We ran r2SCAN on La3SbO7 in Cmcm, No. 63 and found that its dimensionless Fröhlich coupling strength for electrons is 2.76, its Eb (electron polaron) is 149 meV, its polaronic electron mass is 1.1 mₑ, its Frohlich coupling strength for holes is 5.09, its polaron binding energy for holes is 293 meV and its effective longitudinal optical phonon frequency is 52 meV.

We ran r2SCAN on Ba2LiB5O10 in P2_1/m, No. 11 (at T = 600 K) and found that its median mean free path (MFP) of heat-conducting phonons is 3.4 nm, its median phonon group velocity (heat-carrying modes) is 2.2 km/s and its median lifetime of heat-carrying phonons is 2.0 ps.

When the magnesium vanadium oxide Mg5VO6 in C2/m, No. 12 is calculated with r²SCAN+U and HSE06, the strongest infrared line wavenumber is 408 cm⁻¹, the intensity of the strongest IR band is 1654 km/mol, the total infrared intensity is 7059 km/mol and the highest infrared-active longitudinal optical mode frequency is 707 cm⁻¹.

We ran r²SCAN+U and HSE06 on MnSnGeO6 in P42nm and found that its ε(0) is 16.

We ran r²SCAN+U on CoMnP2O8 in P2_1/m, No. 11 and found that its vibrational Helmholtz free energy at 50 K is 91 meV/atom, its vibrational Helmholtz free energy at 100 K is 90 meV/atom, its vibrational Helmholtz free energy at 200 K is 84 meV/atom, its vibrational Helmholtz free energy at 298 K is 71 meV/atom, its vibrational Helmholtz free energy at 600 K is 2 meV/atom and its vibrational Helmholtz free energy at 1000 K is -142 meV/atom.

When the platinum gallium tantalum oxide PtGaTaO6 in P4_2nm, No. 102 is calculated with r2SCAN (remark: signs depend on the cell's orientation), the Pockels tensor component r33 (electronic part) is 0.03 pm/V, the Pockels tensor component r13 (electronic part) is 0.84 pm/V and the Pockels tensor component r51 (electronic part) is 0.72 pm/V.

We ran HSE06 on nickel ultraphosphate (NiP4O11) in P2_1/c, No. 14 and found that its electronic contribution to the dielectric constant is 2.44, its refractive index (RI) is 1.56, its birefringence is 0.033, its reflectivity below the band gap is 0.048 and its αel is 16.1 Å³ per formula unit.

We ran r²SCAN+U on the barium manganese ruthenium oxide Ba3MnRu2O9 in P-3m1, No. 164 and found that its highest lattice vibrational frequency is 713 cm⁻¹, its frequency of the highest longitudinal optical (LO) mode at the Γ point is 705 cm⁻¹, its average phonon frequency is 295 cm⁻¹, its Debye temperature from the mean phonon frequency is 565 K, its widest gap in the phonon density of states is 44 cm⁻¹ and its zero-point energy is 54.8 meV/atom.

When the ytterbium ruthenium phosphide YbRu2P2 in I4/mmm, No. 139 is calculated with r2SCAN, the 1D u_rms(Yb) at 298 K is 0.077 Å, the 1D u_rms(Ru) at 298 K is 0.058 Å and the 1D u_rms(P) at 298 K is 0.065 Å.

We ran HSE06 + SOC on electrons in Ba2SnSbAs in P21/m and found that its S (300 K, doping 1e+18 cm⁻³) is -336 μV K⁻¹, its S (300 K, doping 1e+19 cm⁻³) is -156 μV K⁻¹ and its S (300 K, doping 1e+20 cm⁻³) is -47 μV K⁻¹.

We ran r2SCAN on the lithium iridium silicide Li2IrSi3 in P6_3/mmc, No. 194 and found that its λe-ph is 0.53, its share of the total EPC constant due to the three lowest-frequency phonon branches is 17 %, its superconducting Tc is 2.3 K, its anisotropic Tc is 2.5 K, its Tc^McMillan is 2.6 K and its superconducting transition temperature from the Allen–Dynes formula is 2.7 K. Measurements on Li2IrSi3 (P63/mmc) find an electron–phonon coupling constant of 0.52 (polycrystal, by McMillan's formula, McMillan formula from Tc = 3.7 K and calorimetric Debye temperature). Measurements on Li2IrSi3 (phase not stated) find a superconducting temperature of 3.8 K.

We ran r²SCAN+U on the potassium cobalt oxide K6Co2O5 in P4_2/mnm, No. 136 (remark: without LO-TO splitting) and found that its ω_max(Γ) is 657 cm⁻¹.